Simulation summary

Na2ZrF6 (disodium hexafluorozirconate) [P-62m, no. 189] by PET-MAD-S 1.6 (machine-learned potential) → average volume per atom 11 A^3/atom [experiment: Na2ZrF6 (P21/c): volume 13.34 Å³/atom (diffraction)]
CaSnN2 (calcium tin nitride) [I-42d, no. 122] by r²SCAN → unit-cell parameter a 5.647 Å, unit-cell edge length c 7.919 Å, D_calc 4.914 g/cm^3, mean nearest-neighbor separation 2.155 Å
3R-molybdenum diselenide, +1.5% uniaxial strain along [1-100] by HSE06+D3 → lowest zone-center optical phonon frequency (negative if imaginary) 176.5 1/cm
BaSrAg4Ge2Si2 [Amm2, no. 38], +1.5% biaxial strain in the (001) plane by SevenNet-l3i5 (machine-learned potential) → average volume per atom 23 A^3/atom